Computed values

## Mo4Nb5 [I4/mmm, tetragonal]
SevenNet-l3i5 (machine-learned potential) results
G_VRH: 30.39 GPa
Hill Young's modulus E_H: 86.92 GPa
elastic stiffness c11: 269.6 GPa
elastic stiffness c12: 175.1 GPa
elastic stiffness c13: 175.4 GPa
elastic stiffness c33: 271.9 GPa

## AlFe5Ti4 [P4/mmm, tetragonal], neutral vacant Al site, periodic cell with 40 atoms
r2SCAN+rVV10 results
DOS within ~0.4 eV of E_F: 0.494 states/eV per atom
spin polarisation near the Fermi level: -16.80 %
total spin magnetic moment of the cell: 9.747 μ_B
maximum local spin moment: 1.875 μ_B

## Ni3CoGe2Si2 [Amm2, orthorhombic], Al at the Co position, substituted fraction x = 1/4
GGA-PBEsol results
DOS within ~0.4 eV of E_F: 0.337 states/eV per atom

## Ni4Sc3Ge2Si2 [Immm, orthorhombic]
optB88-vdW results
remark: doubtful: it includes the strain energy of another functional's geometry
ΔE_f: -0.80 eV atom⁻¹

## PbCsCl2Br(1 0 0) slab [P4/mbm, tetragonal], 7.7-Å-thick slab
HSE results
calculated minimum direct band gap: 3.629 eV
lab value: bulk PbCsCl2Br (alloy, Pnma): band gap = 2.88 eV

## Cd3STe2 [P1, triclinic], P at the Te position (site 1 of 4), substituted fraction x = 1/8
r²SCAN results
substitutional energy: 1.59 eV

## Ga2Ca2O5 [Ima2, orthorhombic], Mn at the Ca position, substituted fraction x = 1/8
vdW-DF2 results
remark: doubtful: it includes the strain energy of another functional's geometry
substitutional energy: 4.24 eV

## MnAl12 [Im-3], Zn substituting for Al, 1 in 24
r²SCAN results
DOS within ~0.4 eV of E_F: 0.293 states/eV per atom